Computed values

Compound  Symmetry  System  experiment  Theory  Remark  Computed band gap [eV]
cubic Cs$_2$AgRhCl$_6$  No. 225  -  -  r2SCAN meta-GGA  -  1.01
monoclinic Zr$_2$IBr$_3$  No. 11  start: r²SCAN  -  GW (G0W0 from r²SCAN)  -  0.96
tetragonal Ba$_2$Pa$_2$O$_7$  No. 139  -  -  HSE06 hybrid DFT  -  5.12
rhombohedral Mg$_2$SiS$_4$  No. 148  NSP calculation  -  r²SCANh  -  4.26
orthorhombic NaTaO$_3$  No. 63  -  NaTaO3 (orthorhombic, Pnma): band gap = 4.1 eV (direct)  HSE06 hybrid DFT  -  4.67
Si2As2Te  Imm2  -  -  HSE06 hybrid DFT  -  0.51
rhombohedral TlNO$_3$  No. 160  -  -  HSE06 hybrid DFT  -  4.94
orthorhombic La$_3$Sn$_5$  No. 63  -  band gap = 0 eV (metallic, no gap)  r2SCAN meta-GGA  -  0.00
monoclinic SrMnF$_5$  No. 15  -  -  r²SCAN+U  -  2.20
monoclinic Ag$_2$CO$_3$  No. 15  -  Ag2CO3 (monoclinic, P21/m): band gap = 2.36 eV (powder, UV-vis diffuse reflectance)  optB86b-vdW  -  0.60
monoclinic RbCoGe$_2$O$_6$  No. 15  -  -  HSE06 hybrid DFT  -  3.21
12R-Ba$_4$Mn$_3$NbO$_{12}$  -  -  -  r2SCAN meta-GGA  -  0.11
zircon-type ScAsO4  I41/amd  -  -  HSE06 hybrid DFT  -  6.09
tetragonal MnPtBe$_2$  No. 123  -  -  r2SCAN meta-GGA  -  0.00
Te2SO7  Pmn21  -  -  an optimally tuned hybrid with spin-orbit coupling  -  5.49
monoclinic CsLi$_2$(OH)$_3$  No. 11  -  -  HSE06 hybrid DFT  -  6.15
trigonal Na$_3$Tm$_5$Ag$_2$Te$_{10}$  No. 164  -  -  HSEsol  4f levels left out  1.43
cubic K$_2$TiF$_6$  No. 225  -  -  HSE06 hybrid DFT  -  7.29
Ti4Fe2As3  Amm2  -  -  DFT (PBE)  -  0.00
trigonal Mg$_2$TiC$_2$  No. 164  -  -  r²SCANh  -  0.00
Li2Po  Fm-3m  -  -  DFT (PBE)  -  1.93
hexagonal CaZnPb  No. 194  -  -  HSE06 hybrid DFT  -  0.00
rhombohedral BaCa(CO$_3$)$_2$  No. 167  -  -  DD-r²SCANH with spin-orbit coupling  -  8.89
tetragonal Ag$_2$BaSiSe$_4$  No. 121  -  band gap = 1.83 eV (tetragonal)  HSE06 hybrid DFT  -  1.20
hexagonal ScHTe  No. 187  -  -  HSE06 hybrid DFT  -  1.15
rhombohedral Be$_{11}$C$_4$N$_2$  No. 166  -  -  HSE06 hybrid DFT  -  1.77
HgPdF6  R-3  -  -  HSE06 hybrid DFT  -  3.62
B5PSe2S2  P3m1  -  -  HSE06 hybrid DFT  -  2.26
tetragonal BaCu$_2$O$_2$  No. 122  -  -  HSE06 hybrid DFT  -  3.04
tetragonal LuHO  No. 129  -  -  HSE06 hybrid DFT  -  2.39
rhombohedral CsK(ClO$_4$)$_2$  No. 166  -  -  HSE06 hybrid DFT  -  7.76
cubic LiBeAs  No. 216  -  -  HSE06 hybrid DFT  -  1.53